Calculated properties

According to DFT-PBE, NbMoCN [P3m1] (-2.4% biaxial strain in the (0001) plane) has a (0001) out-of-plane strain of 1.131 %.
According to r²SCAN+rVV10, hexagonal InTe [P6̄m2] has a min. optical phonon freq. at Γ (imag. as negative) of 16.87 cm^-1.
According to DFT-PBE, trigonal NiAgIn [P3m1] has a DOS within ~0.2 eV of EF of 0.490 states/eV per atom.
At the PET-MAD-S 1.6 (machine-learned potential) level, orthorhombic TaTi₃Zn₂Si₂ [Cmme] shows an ω_max(Γ) of the simulation cell of 358.5 cm^-1 and a total energy with respect to the Fmm2-ordered phase of -0.224 meV atom⁻¹.
According to DFT-PBEsol, BaSn2 [P-3m1] has a unit-cell parameter a of 4.691 Å, a c-axis length of 5.449 Å, a mass density of 5.994 g/cm^3 and a mean distance to the closest neighbouring atom of 3.111 Å. As measured, BaSn2 (P-3m1) has a = 4.652, c = 5.546 Å (293 K, diffraction).
According to EAM (force field), orthorhombic FeCoAu [Pmm2] has a volume per atom of 13.2 A^3/atom.
At the rev-vdW-DF2 level, hcp Pd shows a volume per atom of 15.2 A^3/atom. Experimentally, Pd (Fm-3m) has a volume of 14.75 Å³/atom (diffraction).
At the DFT-r2SCAN level, orthorhombic Cu₃NiO₄ [Pmn2₁] shows a largest atomic spin magnetic moment of 1.680 Bohr magnetons.
According to PBE+D3(BJ), trigonal MoReS₂Te₂ [P3m1] has a volume per atom of 20.0 A^3/atom.
According to DFT-r2SCAN, hexagonal NbSiC₂ [P6₃mc] (remark: doubtful: it includes the strain energy of another functional's geometry) has a formation energy per atom of 0.02 eV per atom.
At the DFT-PBE level, monoclinic Sb₄Bi₃Br₃ [C2/m] shows a unit-cell parameter a of 23.83 Å, a unit-cell edge length b of 4.035 Å, a c-axis length of 7.558 Å, a mass density of 6.415 g/cm^3, a mean distance to the closest neighbouring atom of 2.969 Å and a conventional unit-cell parameter β of 105.4 deg.
According to DFT-PBE, GaAlNAs [Cm] (Cm order with 58% unlike pairs) (remark: doubtful: it includes the strain energy of another functional's geometry) has a total energy with respect to the Pm-ordered phase of -0.849 meV atom⁻¹.
At the optB88-vdW level, trigonal ZrSSe [P3m1] shows a volume per atom of 24.5 A^3/atom.
At the DFT (LDA) level, rock-salt NbC [Fm3̄m] shows a DOS within ~0.2 eV of EF of 0.365 states/eV per atom and an average Fermi velocity of 8.082 10⁵ m/s.
At the PET-OMat-S (machine-learned potential) level, cubic PbGe [F4̄3m] shows a volume per atom of 33.5 A^3/atom.
At the DFT-PBE level, monoclinic Y₄Bi₂NbSbSe₁₄ [C2/m] shows a formation energy per atom of -0.88 eV per atom.
According to DFT-PBE, tetragonal HfNbO₄ [P4̄m2] (pressure: 20 GPa) has a DOS within ~0.2 eV of EF of 0.655 states/eV per atom.
At the DFT-PBEsol level, Ag3AsSe3 [R3c] (at 3 GPa) shows a volume per atom of 20.6 A^3/atom. Measurements on Ag3AsSe3 (R3c) at ambient pressure find a volume of 23.06 Å³/atom (diffraction).
At the SevenNet-l3i5+D3(BJ) (machine-learned potential) level, orthorhombic HfSn₂SiO₈ [Cmm2] (-1.5% [010] uniaxial strain) shows a volume per atom of 11.1 A^3/atom.
According to DFT-PBE, tetragonal BaMnSb₂ [I4/mmm] ((001) in-plane biaxial strain of +1.2%) (remark: not the ground state) has a DOS within ~0.2 eV of EF of 0.753 states/eV per atom, a DOS spin polarization near EF of -15.34 %, a largest atomic spin magnetic moment of 3.840 Bohr magnetons, a strain energy of 1.629 meV atom⁻¹ and a mean in-plane stress σ∥ (positive = tensile) of 0.631 GPa. Measurements on BaMnSb2 (I4/mmm) find an ordered moment of 3.95 μB (for Mn, at 4 K, by neutron diffraction, on a single crystal).
At the MS2 level, cubic GdB₁₂ [Fm3̄m] shows a total magnetic moment per atom of 0.53 μB/atom.
According to DFT-r2SCAN, hexagonal VSiC₂ [P6₃mc] (-2.25% [11̄00] uniaxial strain) has an average Poisson strain of 0.526 %.
At the PBE+D3(BJ) level, tetragonal Pb₄C₃Ge [P4̄m2] shows a DOS within ~0.2 eV of EF of 0.186 states/eV per atom.
At the DFT-r2SCAN level, zinc-blende FeN [F-43m] (+1.5% biaxial strain in the (001) plane) shows a DOS within ~0.2 eV of EF of 0.560 states/eV per atom, an average Fermi velocity of 3.993 10⁵ m/s, a strain energy of 4.112 meV atom⁻¹ and a mean in-plane stress σ∥ (positive = tensile) of 4.458 GPa.
According to r²SCAN+rVV10, a sheet of MnBiSbTe4 (+1.2% biaxial strain in its plane) has a harmonic average of the effective mass of holes over crystal directions of 0.285 m0 and a largest atomic spin magnetic moment of 4.366 Bohr magnetons.
According to LAK, Ta2O5 [Cmmm] (remark: doubtful: it includes the strain energy of another functional's geometry) has a formation energy per atom of -3.21 eV per atom. Experimentally, Ta2O5 (β, orthorhombic) has a formation enthalpy of -2047.3 kJ/mol.
According to DFT (LDA), trigonal ZrPtS₂Se₂ [P3̄m1] has a DOS within ~0.2 eV of EF of 0.141 states/eV per atom.
At the PET-OMat-S (machine-learned potential) level, tetragonal Ag₂Se [I4/mmm] (remark: without LO-TO splitting) shows a highest phonon wavenumber at q = 0 (without LO–TO splitting) of 73 cm^-1.
According to r²SCAN+rVV10, hexagonal BN has a calculated electronic band gap of 4.11 eV. When it is measured, the band gap is 5.97 eV (hexagonal, bulk).
At the DFT-PBE level, CuAu-I ordered InGaAs2 [P-4m2] shows a volume per atom of 26.8 A^3/atom.
At the DFT-PBE level, GaAlAsSb [R3m] (at 1 GPa) shows a volume per atom of 26.2 A^3/atom.
According to DFT-PBE, L12 Ni₃Fe [Pm3̄m] ((001) in-plane biaxial strain of -1.5%) has a volume per atom of 10.9 A^3/atom. Measurements on unstrained Ni3Fe (Pm-3m) find a volume of 11.14 Å³/atom (diffraction).